DFT results

DFT (LDA) gives tetragonal triiron phosphide (I-4, #82) a spin moment of Fe of 1.79 μB. As measured, it has an ordered moment of 1.83 μB (for Fe, neutron diffraction).

hybrid DFT (HSE06) predicts that LuIr2 (Fd-3m) has an energy of formation of -0.9 eV/atom.

BEEF-vdW predicts that orthorhombic cobalt monophosphide has a net moment of 0.0 μB/atom.

B3LYP gives NiCr2O4 (Fd-3m) a volume of 11 Å³/atom. In the lab, it shows a volume of 10.24 Å³/atom (302 K, diffraction).

r2SCAN+D4 gives monoclinic zinc hexathiohypodiphosphate (C2/m, #12) a lattice constant a of 5.945 Å, a lattice constant b of 10.297 Å, a lattice constant c of 6.783 Å and a cell angle β of 106.88 degrees. Measurements on it find a = 5.97 Å (on the paper's own axes).

r2SCAN, harmonic gives Nb$_{2}$AlC MAX phase (P6$_{3}$/mmc, #194) (remark: without LO-TO splitting) a top optical phonon of 634 cm-1.

revPBE+D3 predicts that tetragonal RhGa$_{3}$ (P4$_{2}$/mnm, #136) has a lattice constant a of 6.488 Å and a lattice constant c of 6.466 Å. In the lab, it shows a = 6.481, c = 6.527 Å (powder XRD).

optB88-vdW predicts that phenakite-type lithium orthomolybdate has an energy of formation of -2.4 eV/atom. As measured, it has a formation enthalpy of -1520 kJ/mol (298.15 K, National Bureau of Standards evaluation of thermochemical measurements).

hybrid DFT (HSE06) predicts that hexagonal lanthanum tribromide has a calculated least direct gap of 4.65 eV. In experiments on it, the band gap is 5.3 eV.

r2SCANh predicts that rhombohedral trinickel tellurate (R3, #146) has a spin moment of Ni of 1.69 μB. Experimentally, it has an ordered moment of 2.03 μB (for Ni, neutron powder diffraction).

optB86b-vdW predicts that orthorhombic Re$_{2}$P (Pnma, #62) has an energy of formation of -0.3 eV/atom.

hybrid DFT (HSE06) predicts that chalcanthite (CuSO$_{4}$·5H$_{2}$O) (structure relaxed with r2SCAN+rVV10) has a calculated band gap of 4.6 eV.

r2SCAN+D4 gives beta-lithium aluminide an energy of formation of -0.2 eV/atom. In experiments on it, the formation enthalpy is -13 kcal/mol, or -0.282 eV/atom (298 K).

vdW-DF2 gives LiGaO2 (Pna21) a lattice constant a of 5.522 Å, a lattice constant b of 6.464 Å and a lattice constant c of 5.158 Å. Experiment gives LiGaO2 (Pna21) a = 5.402, b = 6.372, c = 5.007 Å (orthorhombic wurtzite-like, 300 K, Pna21 setting, on the paper's own axes).

BEEF-vdW gives ReO3-type scandium(III) fluoride a volume of 17 Å³/atom. In the lab, it shows a volume of 16.15 Å³/atom (300 K, diffraction).

LAK predicts that spinel ZnGa2O4 (Fd-3m) has a volume of 11 Å³/atom.